DFT results

hybrid DFT (HSE06) run on AgFeZr4, (110)-oriented slab, film thickness ~9 Å finished: calculated band gap = 0.00 eV
r²SCAN+D4 run on Sr3SiO (Pnma), (001) surface, 7.0 Å film finished: calculated band gap = 0.32 eV [experiment: bulk Sr3SiO (Pnma): band gap = 0.84 eV (powder, diffuse reflectance)]
HSE06+D3 run on trigonal Ca2CdI6 (P-31m, No. 162), two-dimensional structure, 4 ML (remark: doubtful: the cell may not be fully relaxed) finished: calculated band gap = 3.60 eV
hybrid DFT (HSE06) run on tetragonal CuHfPd2 (I4/mmm, No. 139) finished: calculated band gap = 0.00 eV
PBE0@PBE run on O2Zr, (001)-oriented slab, about 8 Å thick, with sulfur in place of the outermost oxygen finished: calculated band gap = 3.40 eV
hybrid DFT (HSE06) run on rhombohedral Ga3MgNi4 (R-3m, No. 166), (10-10) face, film thickness 5.9 Å finished: calculated band gap = 0.00 eV
hybrid DFT (HSE06) run on CsKLaBiSe4 (P2/m) finished: calculated band gap = 2.37 eV
optB88-vdW run on monoclinic BiC4Y8 (C2/m, No. 12) finished: calculated band gap = 0.00 eV
HISS run on rhombohedral Al2La4Zn (R-3m, No. 166) finished: calculated band gap = 0.00 eV
DFT (r2SCAN) run on monoclinic Cu2GeTe3 (Cm, No. 8) finished: calculated band gap = 0.00 eV
DFT (r2SCAN) run on cubic Cs2I6Nb (Fm-3m, No. 225) finished: calculated band gap = 0.00 eV
DFT (r2SCAN) run on orthorhombic Cd4La3Pt4 (Immm, No. 71) finished: calculated band gap = 0.00 eV
GW (G0W0 from r²SCAN) run on orthorhombic ClScSe (Pmmn, No. 59), two-dimensional structure, layer count 1 finished: calculated band gap = 3.51 eV
DFT (LDA) run on orthorhombic S3Sr (Aea2, No. 41), (010) face, film thickness 16.1 Å finished: calculated band gap = 1.15 eV
HSEsol run on monoclinic Ge5SSe5Sn (Pm, No. 6) finished: calculated band gap = 0.40 eV
MVS run on tetragonal CaIrSn3 (I4mm, No. 107) finished: calculated band gap = 0.00 eV